Simulation summary

| Compound | Symmetry | System | Theory | Remark | Result | lab value |
|---|---|---|---|---|---|---|
| In3AlN2As2 | Cm | - | PBEsol | - | density 5.358 g/cm³; mean distance to the nearest neighbour 2.175 Å; lattice constant a 14.03 Å; lattice constant b 3.777 Å; lattice constant c 7.588 Å; β of the conventional cell 122.1 ° | - |
| PbSnSSe | R-3m | - | PBEsol | without LO-TO splitting | highest zone-center phonon 224 cm⁻¹ | - |
| Nb<sub>2</sub>TiSiC<sub>4</sub> | P3m1 | +1.6% [11-20] uniaxial strain | SevenNet-l3i5 (machine-learned potential) | - | lowest optical phonon at the zone centre (negative if imaginary) 85.63 cm⁻¹ | - |
| WAl | Pmma | - | HISS | - | calculated band gap 0.00 eV | - |
| WC-type niobium nitride | P-6m2 | under 7.5 GPa pressure | PBEsol | - | bulk modulus 370 GPa | NbN (hexagonal epsilon-NbN, P63/mmc) at ambient pressure: bulk modulus = 373.3 GPa (ceramic, 300 K, ultrasonic interferometry) |
| Ba<sub>2</sub>LaNbO<sub>6</sub> | I4/m | +0.8% [100] uniaxial strain | r2SCAN | - | energy relative to the unstrained cell 0.406 meV/atom; uniaxial stress, positive in tension 1.000 GPa | - |
| MgRuO<sub>4</sub> | P2/c | - | r²SCAN+SOC | - | density of states within about 0.4 eV of the Fermi level 0.600 states/eV per atom | - |
| CrFeF<sub>6</sub> | R-3 | - | mTASK | not the ground state; doubtful | hole mass (harmonic mean over directions) 5.530 m_e | - |
| AgInSnS<sub>4</sub> | I-4 | - | PET-OMat-S (machine-learned potential) | - | elastic constant C44 20.05 GPa; Poisson's ratio (Hill average) 0.261; longitudinal speed of sound in a polycrystal 3.272 km/s; transverse speed of sound in a polycrystal 1.860 km/s; elastic Debye temperature 206.8 K | - |
| Sc<sub>3</sub>CoRuNi | I4/mmm | - | mBEEF | - | formation energy -0.52 eV per atom | - |
| lithium disulfide | P-1 | - | HSE06 | - | density 1.820 g/cm³; mean distance to the nearest neighbour 2.278 Å; lattice constant a 4.141 Å; lattice constant c 5.033 Å; mean distance from the S site to its 7 nearest neighbours 2.549 Å | - |
| Sb3GaP4 | Pm | - | PBEsol | - | formation energy 0.14 eV per atom | - |
| silver gallium telluride | P-4m2 | - | HSE06 | - | calculated smallest direct gap 0.523 eV | AgGaTe2 (I-42d): band gap = 1.36 eV |
| Mg<sub>4</sub>BeSe<sub>2</sub>Te<sub>3</sub> | Imm2 | - | HSE06 | - | lowest optical phonon at the zone centre (negative if imaginary) 39.19 cm⁻¹ | - |
| CsZnTlF4 | I4mm | - | PET-MAD-S 1.6 (machine-learned potential) | without LO-TO splitting | highest zone-center phonon 406 cm⁻¹ | - |
| BaPbTe2 | R3m | - | PET-MAD-S 1.6 (machine-learned potential) | - | bulk modulus 33 GPa | - |
| LiYSSe | R3m | - | HSE06 | - | density 3.975 g/cm³; mean distance to the nearest neighbour 2.749 Å; lattice constant a 3.976 Å; lattice constant c 18.94 Å; mean distance from the Li site to its 6 nearest neighbours 2.783 Å | - |
| La<sub>2</sub>CrCoO<sub>6</sub> | R-3 | - | mBEEF | - | magnetic moment 0.65 μB per atom | - |
| Ca<sub>2</sub>Rh<sub>2</sub>Zn | Immm | - | r2SCAN | - | formation energy -0.49 eV per atom | - |
| germanium phosphide | R-3m | - | rev-vdW-DF2 | - | volume 21.7 Å³ per atom | GeP (C2/m): volume = 20.75 Å³/atom (90 K, diffraction) |
| magnesium germanium arsenide | I-42d | under 4.5 GPa pressure | PBEsol | - | volume 22.9 Å³ per atom | - |
| Zr<sub>3</sub>MnO | Pm-3m | -1% [110] uniaxial strain | PBEsol+U | doubtful | energy relative to the unstrained cell 0.857 meV/atom; uniaxial stress, positive in tension -1.470 GPa | - |
| MgLuAu<sub>2</sub>Zn<sub>2</sub> | P-3m1 | - | PBEsol | without LO-TO splitting | highest zone-center phonon 254 cm⁻¹ | - |
| AcScTeO<sub>6</sub> | P312 | - | r²SCANh | - | volume 14.7 Å³ per atom | - |
| CsCl-type MnRh | - | biaxially strained by +0.8% in the (110) plane | PBEsol | - | volume 13.5 Å³ per atom | unstrained MnRh (Pm-3m): volume = 14.20 Å³/atom (diffraction) |
| InAl<sub>3</sub>P<sub>4</sub> | Pmm2 | - | PBEsol | - | lowest optical phonon at the zone centre (negative if imaginary) 78.46 cm⁻¹; mean electronic relative permittivity 8.898; long-wavelength refractive index (mean over directions) 2.983 | - |
| HgZnS<sub>2</sub> | Pmn2<sub>1</sub> | - | HSE06 | - | calculated band gap 1.50 eV | - |
| HfAlSi | Fdd2 | - | HSE12s+SOC | - | calculated band gap 0.00 eV | - |
| NiAs-type nickel(II) telluride | - | - | PBEsol | doubtful | lattice constant a 3.971 Å | a = 3.965 Å (NiAs type, X-ray powder diffraction) |
| Zr<sub>2</sub>AgAuZn<sub>2</sub> | P-6m2 | under 2.5 GPa pressure | r2SCAN | - | lowest optical phonon at the zone centre (negative if imaginary) 85.22 cm⁻¹ | - |
| InRhF<sub>6</sub> | R-3 | - | PET-MAD-S 1.6+D3(BJ) (machine-learned potential) | - | lowest optical phonon at the zone centre (negative if imaginary) 152.4 cm⁻¹ | - |
| Ag<sub>3</sub>Al<sub>5</sub> | Fmm2 | - | EAM (force field) | - | bulk modulus 103 GPa | - |